- ordered Ta₀.₅Nb₀.₅C (P-6m2, #187), (11-20) slab, 4.5 Å thick: r²SCAN work function 3.94 eV
- Ag2Cu, (0001) film, about 13 Å thick ({111} on the underlying cubic axes), with Au for the outermost Ag: LDA (remark: doubtful: the k-mesh, or the interpolation on it, may be too coarse) work function 5.21 eV
- LuLaTe₆ (Amm2, #38), freestanding sheet, layer count 2: PBE+D3 (remark: doubtful) work function 4.84 eV
- B20 CrSi, (001) slab, 11.4 Å thick: PBE+rVV10L (remark: doubtful) work function 4.46 eV; vs measured: CrSi (P213): work function = 3.47 eV (298 K)
- TiSnSSe₃, freestanding sheet: PBE work function 5.79 eV
- ZrSeTe (P3m1), sheet, 3 layers: PBEsol (remark: doubtful) work function 5.06 eV
- HfTiN2 (Pmmn), (010) surface, 6.6 Å film: PBE work function 2.26 eV
- NiAg (P-6m2, #187), (11-20) slab, 8.1 Å thick: PBEsol work function 4.37 eV
- L10 MnGa (P4/mmm), (110) surface, 11.3 Å film: PBEsol work function 4.61 eV
- hcp Y (P6₃/mmc, #194), (10-10) slab, 12.5 Å thick: r2SCAN+rVV10 work function 3.46 eV; vs measured: Y (P63/mmc): work function = 3.1 eV (photoelectric measurement)
- RuGeO₄ (Cmmm, #65), (010) slab, 9.5 Å thick: PBE work function 6.25 eV
- WSe2, Bi substituting for W in a sheet, 1 in 12: LDA work function 5.12 eV